According to PBEsol, NaAlGeSe$_{4}$ (space group I$\bar{4}$, tetragonal) (on the lattice of AgAlGeSe4) has a bulk modulus of 37 GPa.
According to PET-OMat-S (machine-learned potential), Au$_{2}$Pd$_{2}$SnBi (space group Cmcm, orthorhombic) has a bulk modulus of 90 GPa.
At the LDA level, SeOI$_{2}$ (space group Pmmn, orthorhombic) shows a bulk modulus of 26 GPa.
At the r2SCAN level, SbGaF$_{6}$ (space group R$\bar{3}$, rhombohedral) shows a bulk modulus of 22 GPa.
According to PET-OMat-S (machine-learned potential), MoIrCuAl5 (space group P3m1) has a bulk modulus of 133 GPa.
According to PBEsol, HgZn$_{5}$S$_{5}$Se (space group P3m1, trigonal) has a bulk modulus of 72 GPa.
At the PBEsol level, BeZn$_{3}$S$_{3}$Se (space group P3m1, trigonal) shows a bulk modulus of 79 GPa.
At the GFN1-xTB (tight binding) level, Cu$_{2}$ZnBr$_{2}$I$_{2}$ (space group P1, triclinic) shows a bulk modulus of 23 GPa.
According to HSE12, MgMn$_{2}$NbO$_{6}$ (space group P1, triclinic) has a bulk modulus of 159 GPa.
At the MACE-MPA-0 (machine-learned potential) level, Ti$_{3}$Se (space group Cmcm, orthorhombic) shows a bulk modulus of 139 GPa.
According to HSE06, ScPt$_{6}$Cd (space group P4/mmm, tetragonal) has a bulk modulus of 213 GPa.
According to PBEsol, ZrMoSi (space group I4/mmm, tetragonal) has a bulk modulus of 179 GPa.
According to PET-OMat-S+D3(BJ) (machine-learned potential), Hg$_{6}$TeS$_{5}$ (space group P31m, trigonal) has a bulk modulus of 52 GPa.
At the r2SCAN+D3(BJ) level, 1T-NbS2 (space group P-3m1) shows a bulk modulus of 48 GPa. When NbS2 (3-layer polytype, R3m) is measured, the bulk modulus is 57 GPa (powder X-ray diffraction in a diamond anvil cell to 14 GPa).
At the r2SCAN level, CaB$_{4}$O$_{7}$ (space group Cmcm, orthorhombic) shows a bulk modulus of 197 GPa.
According to PBEsol, Fe$_{5}$Sn (space group P4/mmm, tetragonal) has a bulk modulus of 146 GPa.
According to r2SCAN, Mo$_{4}$HfSiN$_{2}$ (space group P$\bar{6}$m2, hexagonal) has a bulk modulus of 204 GPa.
At the r2SCAN level, Ta$_{2}$Zn$_{2}$C (space group R$\bar{3}$m, rhombohedral) shows a bulk modulus of 143 GPa.
At the PET-OMat-S (machine-learned potential) level, Zr3V (space group Cmcm) shows a bulk modulus of 89 GPa.
According to r2SCAN, TiGeO$_{4}$ (space group I4$_{1}$/amd, tetragonal) has a bulk modulus of 226 GPa.
According to PET-OMat-S (machine-learned potential), ScNi2Zn (space group P4/mmm) (on the lattice of TiNi2Zn) has a bulk modulus of 175 GPa.
According to PBEsol, Ti2SiGeO8 (space group I-4m2) (on the lattice of Hf2SiGeO8) has a bulk modulus of 127 GPa.
At the PBEsol level, RbTlSc$_{2}$Se$_{4}$ (space group P$\bar{6}$m2, hexagonal) shows a bulk modulus of 46 GPa.
According to SevenNet-l3i5 (machine-learned potential), Tl$_{3}$ClBr$_{2}$ (space group P$\bar{3}$m1, trigonal) has a bulk modulus of 19 GPa.